DFT results

| crystal | space group | case | expt. | theory | remark | result |
|---|---|---|---|---|---|---|
| Dy6Mn7Al16 | I4/mmm | - | - | PBE | - | V/N 17.6 A^3/atom |
| SrMn$_{3}$V$_{4}$O$_{12}$ | C2/m | - | - | PBE+U | - | V/N 10.9 A^3/atom |
| CaZrNP | R3m | - | - | PBE | - | calculated E$_{g}$ 0.00 eV |
| cesium germanium triiodide (CsGeI$_{3}$) | P2$_{1}$/m | - | - | PBE | - | E$_{form}$ -0.97 eV per atom |
| CSi$_{3}$ | P$\bar{3}$m1 | - | - | PBEsol | - | DOS near E$_{F}$ (about ±0.2 eV) 0.211 states/eV per atom |
| BiSb$_{3}$Se$_{3}$Te$_{3}$ | R3m | uniaxial strain ε = +0.8% along [100] | - | PBE+D3 | - | E$_{strain}$ 0.398 meV atom⁻¹; uniaxial stress (tension positive) 0.510 GPa |
| molybdenum ditelluride (MoTe$_{2}$) | - | two-dimensional structure | - | PW91 | - | CBM depth below vacuum 3.89 eV |
| Ba$_{2}$ZrTiO$_{6}$ | P4/mmm | - | - | revTPSS | doubtful | electron band mass 0.69 m_0 |
| TiSn$_{2}$Se$_{6}$ | C2/m | uniaxial strain ε = -0.5% along [010] | - | LDA | - | calculated E$_{g}$ 0.00 eV |
| NaSr$_{2}$SiCl | P4mm | - | - | r2SCAN | - | E$_{form}$ -0.86 eV per atom |
| rock-salt europium(II) oxide | - | uniaxial strain ε = +0.5% along [111] | unstrained EuO (NaCl type, Fm-3m): saturation moment per atom 3.5 μB (0 K) | LAK | - | magnetic moment 3.50 μ_B/atom |
| Al$_{3}$NPAs | P3m1 | (0001) in-plane biaxial strain of +2% | - | MACE-MPA-0 (machine-learned potential) | - | E$_{strain}$ 6.677 meV atom⁻¹; average of the two in-plane principal stresses (tension taken as positive) 2.973 GPa |
| MgCd$_{2}$SeTe$_{2}$ | P3m1 | - | - | WC | - | calculated E$_{g}$ 0.80 eV |
| NaAgCl$_{2}$ | P$\bar{3}$m1 | - | - | r2SCAN | - | ρ 3.888 g/cc; mean nearest-neighbour distance 2.780 Å; length of lattice vector a 3.950 Å; cell length c 19.13 Å |
| ordered Hf$_{0.25}$Zr$_{0.75}$O$_{2}$ | Amm2 | uniaxial strain ε = +0.5% along [100] | - | PBEsol | - | V/N 11.0 A^3/atom |
| Ga2AlP2As | P3m1 | at 4 GPa | - | HSE06@PBE | - | calculated E$_{g}$ 2.06 eV |
| KLaZr$_{2}$O$_{6}$ | Amm2 | - | - | PBEsol | without LO-TO splitting | maximum zone-center phonon frequency (no LO-TO splitting) 749 cm⁻¹ |
| tantalum diboride (TaB$_{2}$) | P6/mmm | lattice parameters set to VB$_{2}$ values | - | optB88-vdW | - | DOS near E$_{F}$ (about ±0.2 eV) 0.267 states/eV per atom; mean magnitude of the group velocity on the Fermi surface 10.20 10⁵ m/s |
| alpha-molybdenum(VI) oxide | Pnma | - | MoO3 (orthorhombic alpha-MoO3, Pnma): smallest direct gap 3.2 eV (nanostructure, diffuse reflectance spectroscopy) | LDA | - | calculated lowest direct bandgap 2.389 eV |
| PtNiAl$_{2}$ | P2$_{1}$ | ε$_{biax}$ = +1.6% in the (010) plane, all other strains zero | - | SCAN | - | E$_{strain}$ 9.138 meV atom⁻¹; average of the two in-plane principal stresses (tension taken as positive) 6.781 GPa |
| PdNiAl$_{4}$ | P4/mmm | - | - | PBE | - | E$_{form}$ -0.42 eV per atom |
| La₂BiAl₃S₉ | No. 65 | at 6 GPa | - | LAK | - | calculated lowest direct bandgap 0.907 eV |
| BiMn$_{2}$VO$_{7}$ | Cm | (001) in-plane biaxial strain of +1% | - | MACE-MPA-0 (machine-learned potential) | - | V/N 13.0 A^3/atom |
| Y$_{3}$GaAl$_{4}$O$_{12}$ | R3 | - | - | PBEsol | - | calculated lowest direct bandgap 3.664 eV |
| Li$_{3}$Hg | Fm$\bar{3}$m | ε$_{biax}$ = +1.6% in the (110) plane, all other strains zero | - | PBEsol | - | mean nearest-neighbour distance 2.825 Å; d$_{min}$(Hg–first shell) 2.826 Å; d$_{max}$ from Hg to its first coordination shell 2.854 Å |
| Pb$_{3}$TiF$_{10}$ | Pmmm | - | - | LDA | doubtful: it includes the strain energy of another functional's geometry | E$_{form}$ -2.74 eV per atom |
| Ni$_{5}$V$_{2}$Ge$_{5}$ | Cmcm | - | - | PBE | - | magnetic moment 0.00 μ_B/atom |
| CsCl-type ScCd | - | - | - | PBEsol | - | E$_{form}$ -0.33 eV per atom |
| cubic perovskite STO | - | (001) in-plane biaxial strain of +0.8% | - | LDA | - | E$_{strain}$ 1.739 meV atom⁻¹; average of the two in-plane principal stresses (tension taken as positive) 3.299 GPa |
| fluorite-type cobalt disilicide | Fm$\bar{3}$m | (001) in-plane biaxial strain of -2% | unstrained CoSi2 (CaF2 type, Fm-3m): density 4.92 g/cm³ | r2SCAN | - | ρ 5.172 g/cc; mean nearest-neighbour distance 2.291 Å; d$_{min}$(Co–first shell) 2.291 Å; d$_{max}$ from Co to its first coordination shell 2.291 Å; ε$_{⊥}$ (normal to the (001) plane) 2.617 % |
| ordered Si$_{2.5}$Ge$_{0.5}$C$_{2}$ | Cm | (001) in-plane biaxial strain of +2.4% | - | PBEsol | - | V/N 12.3 A^3/atom |
| Ga5BAs6 | Cm | - | - | PBE | - | mean bond length between the B site and its 4 nearest neighbours 2.159 Å |